{"formula": "Li2MgPbSe3S", "sg": "P1", "xc": "HSE06", "mean atomic volume [Å3/atom]": 25.4}
{"formula": "K2CdSiS3Te", "sg": "Cm", "xc": "rev-vdW-DF2", "computed Eg [eV]": 1.03}
{"formula": "Gd3ScO", "sg": "Pm-3m", "case": "-2.4% equibiaxial strain in (001)", "xc": "MACE-MPA-0 (machine-learned potential)", "remark": "not the ground state", "strain energy [meV per atom]": 10.79, "average in-plane stress (σxx + σyy)/2 (tensile > 0) [GPa]": -3.203}
{"formula": "YSc4AlN6", "sg": "Pmmm", "xc": "r2SCAN", "remark": "doubtful", "electron effective mass m* [m_0]": 0.29}
{"formula": "RbNaSe", "sg": "P4/nmm", "xc": "PET-OMat-S (machine-learned potential)", "bulk elastic modulus [GPa]": 18}
{"formula": "Co4Hf3Ga", "sg": "Im-3m", "xc": "HSE06", "heat of formation [eV/atom]": -0.44}
{"formula": "ZrTiNiSi3", "sg": "Amm2", "xc": "r2SCAN", "mean atomic volume [Å3/atom]": 15.1}
{"formula": "ordered IrSbTe0.25Se0.75", "sg": "R3", "xc": "HSE06", "mean atomic volume [Å3/atom]": 20.3}
{"formula": "Sb2S3", "sg": "Fdd2", "xc": "PBEsol", "mean atomic volume [Å3/atom]": 26.2, "experiment": "Sb2S3 (Pnma): volume = 24.22 Å³/atom (128 K, diffraction)"}
{"formula": "Zr3Si3N8", "sg": "R-3m", "xc": "HSE06", "cell parameter a [Å]": 5.884, "unit cell dimension c [Å]": 15.12, "D_calc [g/cm³]": 5.163, "mean nearest-neighbour (NN) spacing [Å]": 1.967}
{"formula": "SrAc2S2H4", "sg": "I4/mmm", "xc": "PBEsol+D3(BJ)+SOC", "heat of formation [eV/atom]": -1.25}
{"formula": "Zr3V2CN4", "sg": "P3m1", "xc": "PBEsol", "average DOS within approximately ±0.2 eV of the Fermi level [states/eV per atom]": 0.671, "DOS spin polarization near EF [%]": -6.88, "highest spin moment of any atom [μB]": 0.198}
{"formula": "TaMo3S4Se4", "sg": "P3m1", "xc": "PBEsol", "remark": "doubtful: it includes the strain energy of another functional's geometry", "heat of formation [eV/atom]": -0.84}
{"formula": "Nb2VAu9", "sg": "P-3m1", "xc": "PBEsol", "remark": "without LO-TO splitting", "highest Γ-point phonon frequency [cm⁻¹]": 173}
{"formula": "β-GaS", "sg": "P63/mmc", "xc": "HSE06+D3(BJ)", "mean atomic volume [Å3/atom]": 20.8, "experiment": "volume = 21.57 Å³/atom (diffraction)"}
{"formula": "AlZn3", "sg": "R-3m", "case": "-1.5% biaxial strain in the (0001) plane", "xc": "PBEsol", "average DOS within approximately ±0.2 eV of the Fermi level [states/eV per atom]": 0.296}
{"formula": "CaSc2O4", "sg": "P21/m", "xc": "MACE-MPA-0 (machine-learned potential)", "bulk elastic modulus [GPa]": 116}
{"formula": "PdNiAuIn", "sg": "Pmmm", "case": "-1% equibiaxial strain in (001)", "xc": "PBEsol", "frequency of the lowest Γ-point optical mode (negative values denote imaginary frequencies) [cm⁻¹]": 91.69}
{"formula": "Mn2CoZn", "sg": "P4mm", "case": "under biaxial strain of +1.5% in the (100) plane, other dimensions fixed", "xc": "PBEsol+DMFT", "largest paramagnetic-state d-shell local moment at long times [μB]": 3.590, "maximum instantaneous local moment of a d shell [μB]": 3.716}
{"formula": "Hf8CN", "sg": "Fm-3m", "xc": "r2SCAN", "D_calc [g/cm³]": 13.02, "mean nearest-neighbour (NN) spacing [Å]": 2.440, "cell parameter a [Å]": 9.051, "avg. 1NN shell distance (Hf site) [Å]": 2.888}
{"formula": "KRbCdSnCl6", "sg": "R3", "xc": "LDA", "mean atomic volume [Å3/atom]": 28.0}
{"formula": "Hf2ZnCd", "sg": "P4/mmm", "xc": "SCAN", "remark": "doubtful: it includes the strain energy of another functional's geometry", "heat of formation [eV/atom]": -0.14}
{"formula": "ordered Mg0.625Cd0.125Zn0.25O", "sg": "P4/mmm", "case": "at a pressure of 2.5 GPa", "xc": "G0W0+BSE", "index of refraction at 589 nm (excitons included)": 1.938}
{"formula": "La2PtAu", "sg": "R-3m", "xc": "PBEsol", "elastic tensor component C13 [GPa]": 64.35, "elastic tensor component C33 [GPa]": 89.49, "elastic tensor component C44 [GPa]": 31.40, "isotropically averaged Drude plasma energy [eV]": 4.419, "in-plane Drude plasma frequency [eV]": 4.396, "ωp ∥ c [eV]": 4.467}